Computed values

Crystal	Space group	Theory	Volume [Å³/atom]	experimental value
BaNiPdP4	I-4m2, No. 119	GGA-PBEsol	18.2	-
Hf3RhCo2Al3	P-62m, No. 189	r²SCAN	15.8	-
Fe2Pt3Ni	P4/mmm, No. 123	SevenNet-l3i5 (machine-learned potential)	13.7	-
Ta2MoWS8	Pmm2, No. 25	optPBE-vdW	19.6	-
Pd3AgHg3	C2/m, No. 12	BEEF-vdW	18.9	-
NbMo2	Fd-3m, No. 227	HSE12s	16.8	-
Ti4Ta3MoC6	P1, No. 1	PET-MAD-S 1.6 (machine-learned potential)	12.0	-
Na5HCl4	C2/m, No. 12	SevenNet-0+D3(BJ) (machine-learned potential)	20.5	-
AuInBi	P63mc, No. 186	GGA-PBEsol	26.0	-
MgMnF4	C2/c, No. 15	HSE	11.6	-
NiRe2O8	P-3m1, No. 164	rVV10	15.5	-
La3NPBi	P21/m, No. 11	PET-OMat-S (machine-learned potential)	31.4	-
Sr6ZrO8	Fm-3m, No. 225	rigid-ion Morse (force field)	17.7	-
Sn6Te4Se	C2, No. 5	GGA-PBEsol	29.3	-
HfTi2Ga2	P4/mbm, No. 127	PET-MAD-S 1.6 (machine-learned potential)	17.1	-
BaThSb2	R-3m	MACE-MPA-0 (machine-learned potential)	38.0	-
Sc5Bi4Te	I4/mmm, No. 139	r²SCAN	26.9	-
Ti2NbSn	Ama2, No. 40	r²SCAN	18.1	-
ZrV3Mo2Ge4	Amm2	GGA-PBEsol	15.0	-
Pb2OF2	P42/nmc, No. 137	r²SCAN+rVV10	18.6	volume = 19.02 Å³/atom (diffraction)
Hf2SeTe3	Pm	rVV10	30.2	-
Hg2ZnTe3	Cc	PET-OMAD-S (machine-learned potential)	32.2	-
NaAgGa2Te4	I-4, No. 82	GGA-PBEsol	31.7	-
ZnGaNO	Pmc21, No. 26	HSE	11.7	-
Ba2LiAg3In2Ge2	Pmm2	GGA-PBEsol	24.1	-
ScGeSb	P4/nmm, No. 129	PET-OMAD-S (machine-learned potential)	20.8	-
In2AsSb	I-42d, No. 122	GAM	34.6	-
SnGeSe4	P1, No. 1	GGA-PBEsol	31.5	-
AgZnGa	P3m1, No. 156	r²SCAN	16.3	-
Ge5Se3S3	Cm, No. 8	GGA-PBEsol	20.5	-
Ta4C5	I4/m, No. 87	r²SCAN	12.1	-
Mg2Cd3Te5	I-4m2, No. 119	r²SCAN+D4	34.2	-